DFT results

We ran GGA-PBEsol on the (0001) surface of MgPt3Ga3 (R-3) (11.5 Å film) and found that its work function φ is 3.84 eV.

When SrYAuS3 (P21/m) is calculated with SOGGA11, the ΔH$_{f}$ is -1.49 eV atom⁻¹.

When the (101) surface of tetragonal Ti$_{5}$AlSn$_{2}$ (I4/mcm, #140) (11.5 Å thin film) is calculated with r2SCAN meta-GGA, the surface energy is 1.77 J/m^2.

When the (110) surface of cubic MgIrRhAl (F$\bar{4}$3m, #216) (4.3 Å thin film) is calculated with DFT-LDA (remark: doubtful: it includes the strain energy of another functional's geometry), the surface energy is 2.23 J/m^2.

When orthorhombic SrCaSe$_{3}$S (Aem2, #39) is calculated with GLLB-SC, the m$_{e}$* is 0.43 m_0.

When tellurium-site aluminum in smirnite (Bi$_{2}$TeO$_{5}$) (1/4 substitution) is calculated with r2SCAN+D3(BJ), the net μ$_{spin}$ per cell is 1 Bohr magnetons and the max. atomic spin moment m$_{s}$ is 0.227 Bohr magnetons.

When the (100) surface of Nb2Se (C2/m) (13.9 Å film) is calculated with r2SCAN meta-GGA, the work function φ is 3.95 eV.

When a neutral hafnium monovacancy (site 1 of 2) in triclinic Hf$_{2}$TiMo$_{3}$N$_{6}$ (P1, #1) (36-atom cell, μ$_{i}$ = μ$_{i}$(pure element)) is calculated with GGA-PBEsol, the defect formation energy is 4.27 eV.

When the (101) surface of tetragonal La$_{2}$Zr$_{2}$O$_{5}$Te$_{2}$ (I4/mmm, #139) (12.2 Å thin film) is calculated with HISS, the valence band maximum below the vacuum level is 3.66 eV.

When the (010) surface of orthorhombic SrAg$_{2}$GaSn (Imm2, #44) (9.0 Å thin film) is calculated with PET-OMAD-S (machine-learned potential), the surface energy is 0.78 J/m^2.

Experimentally, Nb5Ga3 (I4/mcm) has a formation enthalpy of -212 kJ/mol, or -0.2747 eV/atom (powder, high-temperature direct synthesis calorimetry). We ran BEEF-vdW on tetragonal Nb$_{5}$Ga$_{3}$ (I4/mcm, #140) (remark: doubtful: it includes the strain energy of another functional's geometry) and found that its ΔH$_{f}$ is -0.32 eV atom⁻¹.

We ran r2SCAN meta-GGA on thallium-site lead in orthorhombic Tl$_{2}$AlF$_{5}$ (Cmcm, #63) (1/8 substitution) and found that its net μ$_{spin}$ per cell is 1 Bohr magnetons and its max. atomic spin moment m$_{s}$ is 0.175 Bohr magnetons.

We ran PET-OMat-S (machine-learned potential) on monoclinic Ag$_{2}$HgSiSeTe$_{3}$ (Cm, #8) and found that its ΔH$_{f}$ is -0.15 eV atom⁻¹.

When antimony-site lead (next to 2 Y and 4 Zr) in tetragonal Y$_{2}$ZrSb$_{3}$ (I4/mmm, #139) (1/15 substitution) is calculated with DFT-LDA (remark: doubtful: it includes the strain energy of another functional's geometry), the substitution energy E$_{sub}$ is 0.84 eV.

We ran PET-OMat-S (machine-learned potential) on CdZn4Se3Te2 (Imm2) and found that its ΔH$_{f}$ is -0.58 eV atom⁻¹.

We ran rMS-RPBEl on neutral hydrogen at an interstitial site in rhombohedral RbKPb$_{2}$I$_{6}$ (R3, #146) (cell size N$_{atoms}$ = 30) and found that its calculated largest gap near E$_{F}$ is 1.997 eV and its calculated highest occupied to lowest unoccupied eigenvalue gap is 0.000 eV.

When monoclinic ZnCd$_{4}$Se$_{2}$S$_{3}$ (C2, #5) is calculated with PBEsol+D3, the calculated band gap E$_{g}$ is 0.81 eV.

We ran r2SCAN+D3(BJ) on triclinic CuV$_{2}$F$_{12}$ (P$\bar{1}$, #2) and found that its volume per atom is 12.3 A^3/atom.

We ran r2SCAN meta-GGA on oxygen-site carbon (site 3 of 4) in tetragonal BaNb$_{7}$O$_{9}$ (P4/mmm, #123) (11.1% C doping) and found that its unit-cell edge length a is 4.206 Å, its cell parameter along the c axis is 12.53 Å, its avg. dopant–NN distance (4 neighbors) is 2.103 Å and its change in average atomic volume is 0.945 %.

When the (11$\bar{2}$0) surface of hexagonal Mn$_{4}$ZnGaC$_{2}$ (P$\bar{6}$m2, #187) (7.1 Å thin film) is calculated with GGA-PBEsol, the surface energy is 2.34 J/m^2.

Measurements on undoped ZnMoO4 (wolframite, P2/c) find a band gap of 3.22 eV. We ran GGA-PBEsol on a neutral zinc monovacancy (site 2 of 2) in monoclinic ZnMoO$_{4}$ (C2/m, #12) (cell size N$_{atoms}$ = 24) and found that its calculated largest gap near E$_{F}$ is 2.429 eV and its calculated highest occupied to lowest unoccupied eigenvalue gap is 2.429 eV.

We ran AM05 on CoGa2 (P4/mmm) (remark: doubtful: it includes the strain energy of another functional's geometry) and found that its ΔH$_{f}$ is -0.33 eV atom⁻¹.

We ran r2SCAN meta-GGA on a neutral zinc antisite on the calcium site (site 1 of 2) in orthorhombic Ca$_{3}$ZnO$_{4}$ (Pmn2$_{1}$, #31) (32-atom cell, μ$_{i}$ = μ$_{i}$(pure element)) and found that its defect formation energy is 3.37 eV.

We ran HSEsol on Ba2Pt2InSnGe4 (P4mm) and found that its density of electronic states g(E) within roughly 0.4 eV on either side of the Fermi level is 0.281 states/eV per atom.